Simulation summary

Formula	Space group	Case	Theory	Remark	Result	experimental value
Cu₂N₂C₂SO	Pm, monoclinic	-	SevenNet-l3i5+D3(BJ) (machine-learned potential)	doubtful: it relaxed to a cell whose proportions differ from the given one's by over 8%	cell volume per atom 14.6 A^3/atom	-
WMo₂Co	R3̄m, rhombohedral	-	DFT-PBEsol	-	D(E) averaged from about 0.2 eV below to about 0.2 eV above E_F 0.996 states/eV per atom; mean Fermi speed 4.101 10⁵ m/s; spin polarization near the Fermi level -11.55 %; maximum site-projected spin moment 0.881 μ_B	-
TaWNb₂Si₄P₄	I4mm, tetragonal	-	SG4	-	computed E_gap 0.00 eV	-
Pb₂CdZnSe₄	Pm, monoclinic	-	DFT-PBEsol	-	computed minimum vertical band gap 1.633 eV	-
V₂Cu	Fmmm, orthorhombic	-	DFT-r2SCAN	-	D(E) averaged from about 0.2 eV below to about 0.2 eV above E_F 0.757 states/eV per atom; mean Fermi speed 3.557 10⁵ m/s	-
GeGaBiSe	P3m1, trigonal	-	rev-vdW-DF2	-	Hill shear modulus 17.36 GPa; isotropic Young's modulus in the Voigt–Reuss–Hill (VRH) scheme 44.05 GPa; elastic modulus C11 76.19 GPa; elastic modulus C12 21.69 GPa; elastic modulus C13 21.94 GPa; elastic modulus C33 30.65 GPa	-
La₂CoSn	Pnma, orthorhombic	-	DFT-HSE06	doubtful: it includes the strain energy of another functional's geometry	ΔE_f -0.52 eV atom⁻¹	-
BaCu2O2	I41/amd	-1.5% biaxial strain in the (110) plane	DFT-r2SCAN	-	cell volume per atom 16.3 A^3/atom	unstrained BaCu2O2 (I41/amd): volume = 16.48 Å³/atom (diffraction)
Rb3VSeTe3	R3m	-	PET-OMat-S (machine-learned potential)	-	ΔE_f -0.82 eV atom⁻¹	-
RbSc₅Te₈	C2/m, monoclinic	-	DFT-r2SCAN	-	smallest first-neighbour distance of rubidium 3.918 Å; largest Rb–ligand distance in the first coordination shell 4.196 Å	-
MgLa2CoO6	R-3	-0.8% uniaxial strain along [0001]	optB86b-vdW	-	magnetic moment 0.10 μB/atom	-
K₄HClBr₂	P2/m, monoclinic	-	DD-RSH-CAM	-	computed E_gap 6.75 eV	-
Ta2TiSiC4	P3m1	-	SCAN	-	D(E) averaged from about 0.2 eV below to about 0.2 eV above E_F 0.454 states/eV per atom	-
BaIrGa₂	P6₃/mmc, hexagonal	-	DFT-r2SCAN	-	cell volume per atom 23.7 A^3/atom	-
Ta₂NbW₅	Amm2, orthorhombic	-	SOGGA	-	ΔE_f -0.09 eV atom⁻¹	-
NbPt₃	Pmmn, orthorhombic	(100) biaxial strain, ε = -1%	WC	-	D(E) averaged from about 0.2 eV below to about 0.2 eV above E_F 0.600 states/eV per atom	-